DFT results

r2SCAN run on Na-Al compound NaAl3 (P6_3/mmc, #194) finished: V/N = 20.1 Å³/atom
r2SCAN run on potassium molybdenum oxide (K16Mo7O29) (Pm, #6) finished: V/N = 19.3 Å³/atom
r2SCANh run on TcSn7InAg15Se8S16 (P1, #1) finished: V/N = 25.6 Å³/atom
r2SCAN run on hafnium titanium nitride (HfTi4N) (C2/c, #15) finished: V/N = 15.8 Å³/atom
revTPSS run on molybdenum rhenium carbide (MoRe2C) (P-3m1, #164) finished: V/N = 12.4 Å³/atom
r2SCAN+rVV10 run on tantalum cobalt antimonide (Ta3Co3Sb4) (I-43d, #220) finished: V/N = 17.0 Å³/atom
r2SCAN run on CaPd5 (P6/mmm) finished: V/N = 17.9 Å³/atom [measured: volume 16.15 Å³/atom (diffraction)]
r2SCAN+U+rVV10 run on thallium copper molybdenum bromide (Tl23Cu8MoBr48) (P-1, #2) finished: V/N = 29.4 Å³/atom
HSE06 run on Ta2Zn2NF11 (Cmme, #67) finished: V/N = 15.7 Å³/atom
r2SCAN run on NiCo5GeSi (P2_1/m, #11) finished: V/N = 11.0 Å³/atom
r2SCAN+rVV10 run on manganese vanadium tungsten selenide (MnVW4Se12) (P-6, #174) finished: V/N = 20.6 Å³/atom
optB86b-vdW run on NbTaTe2S2 (P-3m1, #164) finished: V/N = 22.6 Å³/atom